ordered MgS₀.₂Se₀.₈ in Immm, No. 71 by HISS => calculated VBM–CBM gap 3.19 eV
Be4Se3O in P-43m by r2SCAN+rVV10 => calculated VBM–CBM gap 2.00 eV
Al₂Ga₂La in I4/mmm, No. 139 by HSE06 => calculated VBM–CBM gap 0.00 eV
BCY₁₀ in C2/m, No. 12 by HSE12s => calculated VBM–CBM gap 0.00 eV
Al₄As₃N in Amm2, No. 38, +1.5% biaxial strain in the (001) plane by mBEEF (remark: doubtful: so small a gap may close between the k-points) => calculated VBM–CBM gap 0.04 eV
ordered PbS₀.₂Se₀.₆Te₀.₂ in I4mm, No. 107 by B1WC => calculated VBM–CBM gap 1.00 eV
ordered Zn₀.₂Cd₀.₈S₀.₄Se₀.₆ in R3m, No. 160, -2% biaxial strain in the (0001) plane by HSE06 => calculated VBM–CBM gap 1.50 eV
NaMnSb in P4/nmm by HSE06 (remark: not the ground state; doubtful) => calculated VBM–CBM gap 0.60 eV
AlCuNbNi in F4̄3m, No. 216, on the lattice of ZrNiCuAl by SCAN => calculated VBM–CBM gap 0.00 eV
ordered Mg₀.₂₅Hg₀.₂₅Zn₀.₅S in R3m, No. 160, -2.4% biaxial strain in the (0001) plane by LDA => calculated VBM–CBM gap 0.76 eV
F₂Lu₂OSe in R3̄m, No. 166, on the lattice of La2OSeF2 by r2SCAN => calculated VBM–CBM gap 2.10 eV
Ba₂O₅RbTa in Immm, No. 71, +1.6% biaxial strain in the (010) plane by HSE06 => calculated VBM–CBM gap 4.62 eV
AgGaMg₂Te₄ in I4̄2m, No. 121, +3% uniaxial strain along [001] by HSE06 => calculated VBM–CBM gap 2.12 eV
ordered ThNBr₀.₂₅Cl₀.₇₅ in I4mm, No. 107 by HSE06 => calculated VBM–CBM gap 3.68 eV
strontium orthoplumbate (Sr₂PbO₄) in I4/mmm, No. 139, on the lattice of Sr2GeO4 by mBJ => calculated VBM–CBM gap 2.87 eV [lab value: Sr2PbO4 (Pbam): optical gap = 1.75 eV (roughly, at room temperature, by diffuse reflectance, on a powder)]
Cl₆CsLaNa₂ in R3, No. 146 by r2SCAN => calculated VBM–CBM gap 4.98 eV
CdLa in Cmcm, No. 63 by WC => calculated VBM–CBM gap 0.00 eV
B1 cadmium(II) sulfide, -0.5% biaxial strain in the (110) plane by HISS => calculated VBM–CBM gap 1.66 eV [lab value: unstrained CdS (phase not stated): band gap = 2.4 eV (direct, bulk)]
ordered Sc₀.₅In₀.₅N in C2/m, No. 12 by LDA (VWN) => calculated VBM–CBM gap 1.36 eV
silver aluminum diselenide (AgAlSe₂) in P4̄m2, No. 115 by rSCAN => calculated VBM–CBM gap 1.27 eV [lab value: AgAlSe2 (I-42d): band gap = 2.55 eV]
rhombohedral potassium metaniobate by AM05 => calculated VBM–CBM gap 2.29 eV
ordered In₀.₅Ga₀.₅Se₀.₇₅Te₀.₂₅ in R3m, No. 160 by optB86b-vdW => calculated VBM–CBM gap 0.46 eV
ordered HfSe₁.₅Te₀.₅ in P3m1, No. 156, -1.5% uniaxial strain along [1-100] by HSE06+D3(BJ) => calculated VBM–CBM gap 0.00 eV
AlGa₂N₄Y in I4̄, No. 82 by r2SCAN => calculated VBM–CBM gap 2.47 eV